Computed values

Formula; Space group; System; Theory; Remark; Result; observed
(100)-oriented Ge2Hf2Pd surface; P4/mbm; 9.8 Å film; PBEsol; -; calculated band gap 0.00 eV; -
VCdI4; C2/m; sheet, 2 layers; HSE06+D3; -; "mean distance to the nearest neighbour 2.889 Å; height between the outermost atoms 10.32 Å; mean spacing of the layers 6.969 Å"; -
La3HfSb5; P63/mcm; Zr substituting for La, 1 in 12; PBEsol; doubtful: the average over energy may be far from the value at the Fermi level itself, and can even change the other way; density of states within about 0.4 eV of the Fermi level 0.337 states/eV per atom; -
CdZnTe2; Pmc21; -; SOGGA; -; volume 30.6 Å³ per atom; -
(010)-oriented Co3Si surface; Cmcm; 11.0 Å film; r2SCAN; -; work function 4.81 eV; -
HfS2; -; Ti_Hf in a sheet, 6.25% Ti; HSE06; -; "height between the outermost atoms 2.892 Å; mean distance from the doped site to its 6 nearest neighbours 2.450 Å; change in area per atom -0.732 %"; -
CoNi3Cu2Al6; P4mm; Hg substituting for Al (site 2 of 6), 16.7% Hg; PBEsol+SOC; -; "density of states within about 0.4 eV of the Fermi level 0.380 states/eV per atom; net spin moment of the cell 0.282 μB; largest spin moment on one atom 0.305 μB; largest orbital moment on one atom, in size 0.014 μB"; -
LaRu2P2; I4/mmm; -; PBEsol; -; "lattice constant a 4.013 Å; lattice constant c 10.59 Å; density 7.848 g/cm³; mean distance to the nearest neighbour 2.494 Å; shortest distance between two atoms 2.317 Å"; a = 4.025, c = 10.662 Å (ThCr2Si2-type tetragonal, powder X-ray diffraction)